Calculated properties

compound & space group & case & method & result & lab value \\
\hline
NbTa$_6$C$_7$ & Immm, orthorhombic & -1% biaxial strain in the (010) plane & r²SCAN & a 3.122 Å; unit-cell edge length b 4.483 Å; unit-cell parameter c 21.88 Å; theoretical density 13.69 g cm⁻³; mean nearest-neighbour distance 2.205 Å; shortest Ta nearest-neighbour distance 2.197 Å & - \\
SnPbGeSi & Pmm2 & +1.5% biaxial strain in the (001) plane & SCAN & near-Fermi-level density of states (DOS, window half-width ≈ 0.4 eV) 0.086 states/eV per atom & - \\
ScSi$_2$TaO$_8$ & I$\bar{4}$m2, tetragonal & -0.75% biaxial strain in the (110) plane & GGA-PBEsol & minimum optical phonon frequency ω$_{min}$ at the Γ point (imaginary modes negative) 128.2 cm⁻¹; relative permittivity ε$_r$ (electronic contribution, averaged over directions) 4.379; static refractive index n(0) averaged over directions 2.093 & - \\
GeSiN$_2$O & Cm, monoclinic & -2.4% biaxial strain in the (001) plane & SCAN & computed bandgap 4.53 eV & - \\
zinc-blende copper(I) bromide & - & - & rSCAN & hole effective mass (harmonic mean over directions) 0.629 m₀; G$_{VRH}$ 11.11 GPa; Hill Young's modulus E$_H$ 30.99 GPa; C11 57.36 GPa; C12 45.20 GPa & hole mass = 1.4 m_e, C11 = 43.5 GPa, C12 = 34.9 GPa \\
Ge3Si & P3m1 & +1.8% shear strain between [1-100] and [0001] & MS2 & computed bandgap 0.43 eV & - \\
WHfC$_2$ & P4/mmm, tetragonal & - & PET-MAD-S 1.6 (machine-learned potential) & G$_{VRH}$ 151.8 GPa; Hill Young's modulus E$_H$ 388.8 GPa; C11 477.8 GPa; C12 275.6 GPa; C13 123.5 GPa; C33 656.8 GPa & - \\
gallium nitride & - & - & PW91 & atomic volume 12.1 A^3/atom & volume = 11.52 Å³/atom (diffraction) \\